* In<sub>2</sub>GaP<sub>2</sub>As (I-4m2), -1.5% biaxial strain in the (001) plane: DFT (r2SCAN) lattice parameter along the a axis 4.043 Å, unit cell dimension c 17.82 Å, ρ<sub>calc</sub> 4.974 g/cm³, mean nearest-neighbour distance 2.479 Å, minimum distance from P to its nearest neighbors 2.401 Å, longest P–X distance (X = first-shell neighbor) 2.539 Å
* TiMo<sub>7</sub> (P4/mmm): DFT (r2SCAN) lattice parameter along the a axis 4.448 Å, unit cell dimension c 6.309 Å, ρ<sub>calc</sub> 9.573 g/cm³, mean nearest-neighbour distance 2.724 Å
* CsLiTeCl<sub>6</sub> (P312): DFT (r2SCAN) lattice parameter along the a axis 6.654 Å, unit cell dimension c 7.885 Å, ρ<sub>calc</sub> 2.637 g/cm³, mean nearest-neighbour distance 2.665 Å, average distance d<sub>avg</sub> from Cl to the 2 nearest atoms 2.571 Å
* Sc2AlN (P63/mmc): DFT (r2SCAN) lattice parameter along the a axis 3.204 Å, unit cell dimension c 14.51 Å, ρ<sub>calc</sub> 3.370 g/cm³, mean nearest-neighbour distance 2.422 Å
* SnS (Cmc2<sub>1</sub>), -3% biaxial strain in the (001) plane: r2SCAN+rVV10 lattice parameter along the a axis 3.861 Å, cell length b 11.13 Å, unit cell dimension c 4.499 Å, ρ<sub>calc</sub> 5.180 g/cm³, mean nearest-neighbour distance 2.604 Å, minimum distance from S to its nearest neighbors 2.604 Å [expt.: unstrained SnS (herzenbergite, Pnma): density 5.197 g/cm³ (calculated from cell, X-ray)]
* HRhS<sub>2</sub> (Pmn2<sub>1</sub>): r2SCAN+D3(BJ) lattice parameter along the a axis 3.540 Å, cell length b 7.634 Å, unit cell dimension c 4.627 Å, ρ<sub>calc</sub> 4.463 g/cm³, mean nearest-neighbour distance 1.846 Å
* Sr<sub>2</sub>PtZn (Amm2): DFT (r2SCAN) lattice parameter along the a axis 4.454 Å, cell length b 4.514 Å, unit cell dimension c 11.37 Å, ρ<sub>calc</sub> 6.329 g/cm³, mean nearest-neighbour distance 2.870 Å
* K<sub>3</sub>Ag<sub>3</sub>As<sub>2</sub> (R-3m): DFT (r2SCAN) lattice parameter along the a axis 5.972 Å, unit cell dimension c 21.46 Å, ρ<sub>calc</sub> 4.440 g/cm³, mean nearest-neighbour distance 2.899 Å [expt.: a = 5.99, c = 21.35 Å (diffraction)]
* Ba2OsBiO6 (R-3), at 3 GPa: hybrid DFT (HSE06) (remark: not the ground state) lattice parameter along the a axis 5.987 Å, unit cell dimension c 14.46 Å, ρ<sub>calc</sub> 8.546 g/cm³, mean nearest-neighbour distance 2.144 Å, minimum distance from Bi to its nearest neighbors 2.293 Å, longest Bi–X distance (X = first-shell neighbor) 2.293 Å
* LaCoAl<sub>5</sub> (P4/mmm), at 3 GPa: DFT (r2SCAN) lattice parameter along the a axis 4.234 Å, unit cell dimension c 6.980 Å, ρ<sub>calc</sub> 4.417 g/cm³, mean nearest-neighbour distance 2.620 Å, minimum distance from Co to its nearest neighbors 2.470 Å, longest Co–X distance (X = first-shell neighbor) 2.470 Å
* VRu<sub>2</sub>Zn (P4/mmm): DFT (r2SCAN) lattice parameter along the a axis 2.988 Å, unit cell dimension c 5.956 Å, ρ<sub>calc</sub> 9.941 g/cm³, mean nearest-neighbour distance 2.572 Å, minimum distance from Ru to its nearest neighbors 2.559 Å, longest Ru–X distance (X = first-shell neighbor) 3.070 Å
* CrB-type NbB (Cmcm): DFT (r2SCAN) lattice parameter along the a axis 3.298 Å, cell length b 8.744 Å, unit cell dimension c 3.167 Å, ρ<sub>calc</sub> 7.542 g/cm³, mean nearest-neighbour distance 2.146 Å, minimum distance from B to its nearest neighbors 1.884 Å [expt.: a = 3.297, b = 8.722, c = 3.165 Å (on the paper's own axes), density 7.57 g/cm³ (δ, orthorhombic, theoretical density from lattice)]
* In<sub>2</sub>O<sub>3</sub> (C2/m), -3% uniaxial strain along [100]: hybrid DFT (HSE06) lattice parameter along the a axis 13.27 Å, cell length b 3.336 Å, unit cell dimension c 8.380 Å, ρ<sub>calc</sub> 7.601 g/cm³, mean nearest-neighbour distance 2.115 Å, minimum distance from In to its nearest neighbors 2.048 Å [expt.: unstrained In2O3 (cubic, Ia-3): density 7.18 g/cm³ (298 K)]
* TlGaSSe (C2/m), +1.5% uniaxial strain along [100]: r2SCAN+rVV10 lattice parameter along the a axis 10.89 Å, cell length b 3.897 Å, unit cell dimension c 9.806 Å, ρ<sub>calc</sub> 6.542 g/cm³, mean nearest-neighbour distance 2.539 Å, minimum distance from Se to its nearest neighbors 2.665 Å
* ThCr2Si2-type LaCo<sub>2</sub>P<sub>2</sub>, at 6 GPa: DFT (r2SCAN) lattice parameter along the a axis 3.777 Å, unit cell dimension c 10.66 Å, ρ<sub>calc</sub> 6.958 g/cm³, mean nearest-neighbour distance 2.367 Å [expt.: LaCo2P2 (tetragonal layered ThCr2Si2-type, I4/mmm) at ambient pressure: a = 3.814, c = 11.041 Å (powder, diffraction)]
* B20 CoSi (P213), -1.5% uniaxial strain along [111]: DFT (r2SCAN) lattice parameter along the a axis 4.373 Å, ρ<sub>calc</sub> 6.913 g/cm³, mean nearest-neighbour distance 2.290 Å, minimum distance from Co to its nearest neighbors 2.265 Å, longest Co–X distance (X = first-shell neighbor) 2.717 Å, mean ε<sub>trans</sub> 0.409 % [expt.: unstrained CoSi (B20, P213): a = 4.444 Å; unstrained CoSi (cubic, P213): density 6.65 g/cm³]